Q: What does revPBE+D3(BJ) give for the (110) surface of AgSe [F-43m] (6.3 Å film) (remark: doubtful: it includes the strain energy of another functional's geometry)?
A: The surface energy is 0.63 J/m2.

Q: What does PET-OMAD-S+D3(BJ) (machine-learned potential) give for InAl2SbAs2 [Imm2]?
A: The volume is 25.7 Å³/atom.

Measurements on unstrained ThZn4 (body-centred tetragonal, I4/mmm) find a = 4.273, c = 10.395 Å.
Q: What does PBEsol give for ThZn4 [#139] (at a (001) biaxial strain of -1.5%)?
A: The lattice constant a is 4.155 Å and the lattice constant c is 10.32 Å.

Q: What does PET-OMat-S (machine-learned potential) give for a neutral vacant tungsten site (site 3 of 3) in TiW2 [#65] (W-rich environment, 36 atoms per supercell)?
A: The formation energy is 3.06 eV.

Q: What does PBE give for a substitutional lead impurity at the indium site in a sheet of InGaSSe (1 of 9 replaced)?
A: The work function is 4.48 eV.

In the lab, NiSi (Pnma) shows a formation enthalpy of -89.6 kJ/mol, or -0.464 eV/atom (298 K).
Q: What does r²SCAN give for NiSi [#59]?
A: The formation energy is -0.41 eV/atom.

Q: What does PBEsol give for a nanosheet of TaMoSe4 [#8] (1 monolayer)?
A: The work function is 5.46 eV.

Q: What does PET-OMAD-S (machine-learned potential) give for PtPdTe4 [#14] (remark: without LO-TO splitting)?
A: The highest zone-center phonon frequency is 171 cm-1.

Experimentally, bulk CdSe (P63mc) has a band gap of 1.7 eV (bulk).
Task: estimate the HSE06@PBE result for the (11-20) wurtzite CdSe surface (6.4-Å-thick slab).
Answer: theoretical band gap 2.52 eV

Q: What does r²SCAN give for a substitutional boron impurity at the silicon site (site 6 of 9) in GeSi9 [#8] (B doping level: 11.1%)?
A: The lattice constant a is 12.48 Å, the lattice constant b is 3.710 Å, the lattice constant c is 9.224 Å, the mean distance from the doped site to its 4 nearest neighbours is 2.073 Å and the change in volume per atom is -8.756 %.

Task: estimate the PBE result for the (010) HfSnO4 surface [#65] (10.2-Å-thick slab).
Answer: electron affinity 5.79 eV

Q: What does rev-vdW-DF2 give for a nanosheet of sudovikovite (PtSe2) (1 monolayer)?
A: The cleavage energy is 0.39 J/m2.

Task: estimate the PBE+D3(BJ) result for MgGeBr6 [R3].
Answer: volume 28.3 Å³/atom

As measured, CoSi (P213) has a formation enthalpy of -100 kJ/mol (298 K).
Task: estimate the PBE result for FeSi-type CoSi (remark: doubtful: it includes the strain energy of another functional's geometry).
Answer: formation energy -0.58 eV/atom

Q: What does PBE give for a (10-10) slab of Ta2C (approximately 8 Å thick, with Nb on the outermost Ta sites)?
A: The work function is 3.28 eV.

Q: What does LDA give for a substitutional bismuth impurity at the silicon site (site 4 of 4) in Ti3IrSi4 [#6] (Bi doping level: 12.5%)?
A: The density of states within about 0.4 eV of the Fermi level is 0.600 states/eV per atom.

Experiment gives bulk Sn3N4 (γ, spinel, Fd-3m) a band gap of 1.55 eV.
Task: estimate the PBEsol+D3(BJ) result for the (10-10) β-Sn3N4 surface (7.6-Å-thick slab).
Answer: theoretical band gap 0.00 eV

Experiment gives SiO2 (phase not stated) an electron affinity of 0.9 eV.
Task: estimate the PBE result for the (110) rutile-type SiO2 surface (5.9-Å-thick slab).
Answer: electron affinity 4.01 eV

Q: What does r²SCAN give for a nanosheet of In6Te3Se2S [#8] (2L) (remark: doubtful)?
A: The ionization energy is 5.30 eV.

Q: What does r²SCAN give for a substitutional yttrium impurity at the strontium site in SrPt2 [#227] (1 of 8 replaced)?
A: The density of states within about 0.4 eV of the Fermi level is 0.550 states/eV per atom.

Experimentally, the (111) surface of Cu2O (Pn-3m) has an ionisation energy of 5.62 eV (cuprite, simple cubic, (111) face, 300 K, photoemission with 6 eV laser light).
Task: estimate the HSEsol result for the (111) Cu2O surface [#224] (9.8-Å-thick slab).
Answer: ionization energy 5.80 eV

Task: estimate the PET-OMAD-S (machine-learned potential) result for PbSi2C2Sn [#8].
Answer: volume 18.1 Å³/atom

Q: What does PBE give for the (100) NaScZn4N4 surface [#10] (17.3-Å-thick slab)?
A: The electron affinity is 2.31 eV.

When TiO2 (rutile, P42/mnm) is measured, the electron affinity is 4 eV.
Task: estimate the r²SCAN result for the (100) TiO2-II surface [#60] (9.1-Å-thick slab).
Answer: electron affinity 5.35 eV

Task: estimate the PBE result for the (010) GeSi3 surface [#11] (H-terminated 3.9 Å slab).
Answer: theoretical band gap 2.83 eV

Task: estimate the PBEsol result for a neutral Zr vacancy in ZrSi2 [Cmcm] (54-atom cell, Si-rich).
Answer: formation energy 1.42 eV

Task: estimate the rev-vdW-DF2 result for CoNiBr4 [#10].
Answer: largest spin moment on one atom 2.376 μB

Q: What does RPBE give for the (010) PbZnS2 surface [#8] (7.6-Å-thick slab) (remark: doubtful: the cells may differ in a second way, such as a distortion that only some of them made, so their differences needn't come from the stated change)?
A: The electron affinity is 3.00 eV.

Q: What does PBE give for a nanosheet of Al4InGaSe6?
A: The mean distance to the nearest neighbour is 2.473 Å, the height between the outermost atoms is 4.970 Å, the lattice constant a is 6.638 Å, the mean distance from In to its 4 nearest neighbours is 2.685 Å and the mean distance from Al to its 4 nearest neighbours is 2.494 Å.

Task: estimate the PBE+D3(BJ) result for a nanosheet of BiTeI [#186] (2L) (remark: doubtful).
Answer: electron affinity 3.82 eV

Q: What does PBE0@PBE give for the (110) surface of Ga2SeS [Pmn21] (10.4 Å film)?
A: The electron affinity is 3.51 eV.

Q: What does PBEsol give for the (100) Sc3InN4 surface [#139] (9.0-Å-thick slab)?
A: The ionization energy is 4.04 eV.